Calculated properties

crystal, symmetry, functional, V/N [Å^3/atom], experiment
AlZr3N, Cmcm, r2SCAN+rVV10, 17, -
KMo2SbO8, P-1, r2SCAN meta-GGA, 16, -
calcium copper oxychloride, I4/mmm, r2SCAN+rVV10, 16, volume = 15.99 Å³/atom (diffraction)
CeRu2Ge2, I4/mmm, r2SCAN meta-GGA, 18, -
AlAgP2Se6, C2, r2SCAN+D4, 24, -
stishovite (SiO2), P42/mnm, r2SCAN meta-GGA, 8, volume = 7.75 Å³/atom (diffraction)
GaAuZn2O4, I-42m, r2SCAN meta-GGA, 13, -
Ni5Ta2, Ibam, r2SCAN meta-GGA, 12, -
ScPtSi2, Pnma, r2SCAN meta-GGA, 17, -
AlCdSbSe, R3m, r2SCAN+rVV10, 29, -
CaCu5-type Cu5Sr, -, r2SCAN meta-GGA, 16, volume = 16.21 Å³/atom (diffraction)
cadmium polonide, F-43m, r2SCAN+rVV10, 38, volume = 37.01 Å³/atom (diffraction)
1T'-TaTe2, C2/m, r2SCAN+D4, 27, volume = 26.32 Å³/atom (diffraction)
Sn2Ni2Nd, P4/nmm, r2SCAN meta-GGA, 20, Sn2Ni2Nd (I4/mmm): volume = 19.69 Å³/atom (diffraction)
Pd8SiSe15O40, P1, HSE06+D3, 14, -
Al2Zn3Se6, R3, r2SCAN+rVV10, 24, -
Ga2InAu2, P63/mmc, r2SCAN meta-GGA, 20, -
Ruddlesden-Popper Fe2Sr3O6, -, r2SCAN+U, 14, -
AlCuNa2P2, Ibam, r2SCAN+rVV10, 18, -
AgCd2GaSe2S2, Fmm2, r2SCAN+rVV10, 25, -
NiMg3O4, Pm-3m, HSE06 hybrid DFT, 9, -
TiIn7As8S32, I-4, r2SCAN+rVV10, 25, -
Pa2Mo, I4/mmm, r2SCAN meta-GGA, 21, -
InZnGeAs3, I-42d, r2SCAN meta-GGA, 24, -
Nb7FeLi24O32, R3m, r2SCAN meta-GGA, 9, -
Ni5GeO10B2, Pnma, r2SCAN+U, 9, -
Y2Ca3Si3O12, Ia-3d, r2SCAN meta-GGA, 12, -
SnHgS3, P21/m, HSE06+D3, 23, -
Pb2CaO3, Pnma, r2SCAN meta-GGA, 20, -
Sn15Ti8CdO32, Cm, r2SCANh, 15, -
ZnSr15Ge16O48, Cm, r2SCANh, 11, -
TiBi2O5, Cmc21, r2SCAN+D4, 16, -